{"formula": "TaRuSb", "sg": "F-43m, #216", "case": "Mn incorporated on the Ru sublattice, 1 out of 8", "xc": "DFT-PBEsol", "remark": "doubtful: the moment doesn't fit the electron count, so bands are partly filled on this k-mesh", "theoretical largest energy gap near the Fermi level [eV]": 0.239, "theoretical highest occupied to lowest unoccupied eigenvalue gap [eV]": 0.000}
{"formula": "(010)-oriented ordered GaAs0.8Sb0.2 surface", "sg": "Cm, #8", "case": "6.1 Å thick", "xc": "HSE06@PBE", "theoretical energy gap [eV]": 0.71}
{"formula": "(010)-oriented PtPdSi surface", "sg": "C2/m, #12", "case": "5.9 Å thick", "xc": "MACE-MPA-0 (machine-learned potential)", "remark": "doubtful", "γ_surf [J m-2]": 1.32}
{"formula": "(11-20)-oriented VN surface", "sg": "P63mc, #186", "case": "5.9 Å thick", "xc": "DFT-PBE", "IP [eV]": 4.43}
{"formula": "Zr6CN5", "sg": "C2/m", "case": "(100) surface, 9.8 Å film", "xc": "DFT-PBE", "work function Φ [eV]": 2.60}
{"formula": "(10-10)-oriented layered hexagonal AlN surface", "sg": "P63/mmc, #194", "case": "17.2 Å thick", "xc": "DFT-r2SCAN", "CBM depth below vacuum [eV]": 2.37, "measured": "AlN (wurtzite, P63mc): electron affinity 1.9 eV (298 K)"}
{"formula": "PtNiTe2", "sg": "R3m, #160", "case": "neutral Ni-on-Pt antisite, +1.5% biaxial strain in the (0001) plane, 28-atom supercell", "xc": "rev-vdW-DF2", "mean density of states in a window of roughly ±0.4 eV centred on E_F [states/eV per atom]": 0.545}
{"formula": "C15 HfW2", "sg": "Fd-3m", "case": "neutral Hf vacancy, 24-atom cell, W-rich", "xc": "r2SCAN+rVV10", "remark": "doubtful: it includes the strain energy of another functional's geometry", "formation energy E_f [eV]": 6.51}
{"formula": "ordered AlSb0.5As0.5", "sg": "R3m, #160", "xc": "DFT-r2SCAN", "unit cell dimension a [angstrom]": 4.193, "lattice parameter c [angstrom]": 41.18, "D_calc [g/cm^3]": 3.983, "average nearest-neighbour interatomic distance [angstrom]": 2.529, "average distance from Al to its 4 nearest neighbors [angstrom]": 2.572}
{"formula": "(100)-oriented ordered Mg0.2Zn0.8O surface", "sg": "I-4, #82", "case": "7.2 Å thick", "xc": "DFT-PBEsol", "IP [eV]": 6.01}
{"formula": "BAs", "case": "Ge incorporated on the As sublattice in a sheet, 1 out of 16", "xc": "PBE+D3", "remark": "doubtful: it includes the strain energy of another functional's geometry", "substitutional energy [eV]": 0.94}
{"formula": "As2Se3", "sg": "C2/m, #12", "xc": "PBE+D3(BJ)", "electron effective mass [m_e]": 0.21, "measured": "As2Se3 (phase not stated): electron mass 0.36 m_e"}
{"formula": "(10-10)-oriented InN surface", "case": "6.2 Å thick", "xc": "revPBE+D3(BJ)", "remark": "doubtful: it includes the strain energy of another functional's geometry", "γ_surf [J m-2]": 1.52}
{"formula": "HfZr4N5", "sg": "R-3m", "case": "O substituting for N (site 3 of 3), 20% O", "xc": "DFT-PBE", "mean density of states in a window of roughly ±0.4 eV centred on E_F [states/eV per atom]": 0.349}
{"formula": "Ca2N", "sg": "R-3m", "xc": "WC", "mean density of states in a window of roughly ±0.2 eV centred on E_F [states/eV per atom]": 0.277, "⟨v_F⟩ [10⁵ m/s]": 4.998}
{"formula": "(010)-oriented ordered Zr0.5Hf0.5O2 surface", "sg": "P21/m, #11", "case": "3.4 Å thick", "xc": "HSE06@PBE", "theoretical direct band gap [eV]": 6.293}
{"formula": "4H-SiC", "case": "Ga incorporated on the Si sublattice (site 1 of 2), 1 out of 16", "xc": "DFT-PBE", "substitutional energy [eV]": 2.49}
{"formula": "Cu4Al3", "sg": "R-3m", "xc": "RPBE", "mean density of states in a window of roughly ±0.2 eV centred on E_F [states/eV per atom]": 0.305}
{"formula": "germanane (GeH)", "sg": "P-3m1, #164", "case": "sheet, 1L", "xc": "DFT (LDA)", "CBM depth below vacuum [eV]": 3.74}
{"formula": "Al4As3P", "sg": "P-43m", "xc": "DFT-PBE", "highest zone-center phonon frequency of the computed cell [cm⁻¹]": 384.8, "alloy formation enthalpy from the F-43m parent compounds AlP and AlAs [meV/atom]": 5.929, "direction-averaged hole mass m_h (harmonic mean) [m_e]": 0.254}
{"formula": "(11-20)-oriented SrZrO2 surface", "sg": "R3m, #160", "case": "3.6 Å thick", "xc": "DFT-PBEsol", "average nearest-neighbour interatomic distance [angstrom]": 2.137, "vertical distance between the film's topmost and bottommost nuclei [angstrom]": 2.162, "separation of the closest pair of atoms [angstrom]": 2.049}
{"formula": "(11-20)-oriented CoAl2 surface", "sg": "P-3m1, #164", "case": "5.5 Å thick", "xc": "DFT-PBEsol", "γ_surf [J m-2]": 1.79}
{"formula": "Ta4WC5", "sg": "Immm", "case": "(010) surface, 6.6 Å film", "xc": "DFT-PBE", "work function Φ [eV]": 3.63}
{"formula": "PtCuSn2", "case": "(10-10) film, ~11 Å thick, outermost Sn replaced by Ge", "xc": "DFT-PBEsol", "mean density of states in a window of roughly ±0.2 eV centred on E_F [states/eV per atom]": 0.498}
{"formula": "NbWSe2Te2", "sg": "P-6m2, #187", "case": "Ta incorporated on the W sublattice, with 11.1% tantalum", "xc": "rev-vdW-DF2", "unit cell dimension a [angstrom]": 3.502, "lattice parameter c [angstrom]": 13.29, "average of the 6 shortest interatomic distances from the doping site [angstrom]": 2.767, "volume change per atom [%]": 0.216}
{"formula": "ZrTiN", "sg": "Cmmm", "xc": "SevenNet-l3i5 (machine-learned potential)", "softest optical mode frequency at q = 0 (negative if unstable) [cm⁻¹]": 53.58}
{"formula": "low cristobalite (SiO2)", "case": "(001) slab, 5.3 Å thick", "xc": "vdW-DF-cx", "CBM depth below vacuum [eV]": 4.82, "measured": "SiO2 (amorphous): electron affinity 0.9 eV (300 K, approximate)"}
{"formula": "lautite (CuAsS)", "case": "neutral As vacancy, 24-atom supercell, elemental reference states", "xc": "PET-MAD-S 1.6 (machine-learned potential)", "formation energy E_f [eV]": 1.54}
{"formula": "(110)-oriented L10 PtFe surface", "sg": "P4/mmm, #123", "case": "9.5 Å thick", "xc": "DFT (LDA)", "total magnetic moment per atom [Bohr magnetons per atom]": 1.63}
{"formula": "GaSc3O6", "sg": "R-3, #148", "case": "neutral Sc-on-Ga antisite, 40-atom supercell, elemental reference states", "xc": "r2SCAN+rVV10", "remark": "doubtful: it includes the strain energy of another functional's geometry", "formation energy E_f [eV]": -4.46}
{"formula": "GaAs", "xc": "DFT-PBEsol", "volume per atom [A^3/atom]": 22.7, "measured": "volume 22.59 Å³/atom (diffraction)"}
{"formula": "(100)-oriented ordered Hf0.5Ti0.5O2 surface", "sg": "I-4m2, #119", "case": "7.8 Å thick", "xc": "HSE03", "theoretical energy gap [eV]": 4.34, "measured": "Hf0.5Ti0.5O2 (orthorhombic, Pbcn): optical gap 3.42 eV (film, annealed, indirect allowed transition, XPS Hf:Ti 0.38:0.62, optical absorption)"}